{"formula": "layered hexagonal MgMoN2", "xc": "rSCAN", "cell volume per atom [Å³/atom]": 9.6, "lab value": "volume 9.68 Å³/atom (298 K, diffraction)"}